Simulation summary

ordered SnS₀.₅Se₀.₅ (R3̄m) by PBEsol => atomic volume 25 Å³ per atom
cubic BaSnO₃ by PBE+SOC => atomic volume 15 Å³ per atom [experiment: volume = 13.87 Å³/atom (diffraction)]
ScCu2InO4 (P-3m1) by PBE => atomic volume 14 Å³ per atom
Pb4ZnS4Se (Cm) by PET-OMat-S (machine-learned potential) => atomic volume 28 Å³ per atom
Mg₂CdZnSe₄ (Pm) by MACE-MPA-0 (machine-learned potential) => atomic volume 27 Å³ per atom
ScVBr₆ (P3̄1m), -1% uniaxial strain along [1-100] by rVV10 => atomic volume 29 Å³ per atom
InP (P6̄m2) by PET-OMAD-S (machine-learned potential) => atomic volume 21 Å³ per atom [experiment: InP (F-43m): volume = 25.41 Å³/atom (diffraction)]
W₃MoS₂Se₆ (Pm), +4.5% uniaxial strain along [010] by GFN1-xTB (tight binding) => atomic volume 19 Å³ per atom
Sn₂Si₄C₅Ge (P3m1), +3% biaxial strain in the (0001) plane by PBE => atomic volume 15 Å³ per atom
ZrHf₂Si₂Ge (Cmmm), at 15 GPa by PET-MAD-S 1.6 (machine-learned potential) => atomic volume 16 Å³ per atom
HfSiO4 (Ima2) by r2SCAN => atomic volume 25 Å³ per atom [experiment: HfSiO4 (I41/amd): volume = 10.73 Å³/atom (diffraction)]
Rb₂OsCl₃Br₃ (Fmm2) by PBEsol => atomic volume 29 Å³ per atom